DFT results

We ran HISS on half-Heusler IrTaGe and found that its calculated electronic band gap at the HISS level is 1.93 eV and its offset of the lowest direct gap above the band gap calculated with HISS is 1.01 eV. Experimentally, it has a band gap of 1.64 eV (cubic half-Heusler (LiAlSi-type), ceramic, 300 K, UV-vis diffuse reflectance). When zirconium platinum antimonide (Zr3Pt4Sb4) (space group P-43m) is calculated with HISS, the calculated electronic band gap at the HISS level is 1.71 eV and the offset of the lowest direct gap above the band gap calculated with HISS is 0.12 eV. When Rb2LaSbSe4 (space group Cm) is calculated with HISS, the calculated electronic band gap at the HISS level is 1.19 eV and the offset of the lowest direct gap above the band gap calculated with HISS is 0.89 eV. When Re3SiAs6 (space group Fmm2) is calculated with HISS, the calculated electronic band gap at the HISS level is 1.65 eV and the offset of the lowest direct gap above the band gap calculated with HISS is 0.13 eV. When KN2H2 (space group C2/m) is calculated with HISS, the calculated electronic band gap at the HISS level is 3.68 eV and the offset of the lowest direct gap above the band gap calculated with HISS is 0.26 eV. When Ni2Ti2GeSi (space group Pmc21) is calculated with HISS, the calculated electronic band gap at the HISS level is 0.00 eV. We ran HISS on Lu3PS3 (space group Pm-3m) and found that its calculated electronic band gap at the HISS level is 1.32 eV and its offset of the lowest direct gap above the band gap calculated with HISS is 0.00 eV. When orthorhombic lithium gallium selenide is calculated with HISS, the calculated electronic band gap at the HISS level is 3.68 eV and the offset of the lowest direct gap above the band gap calculated with HISS is 0.00 eV. Experiment gives it a band gap of 3.34 eV (single crystal, 298 K).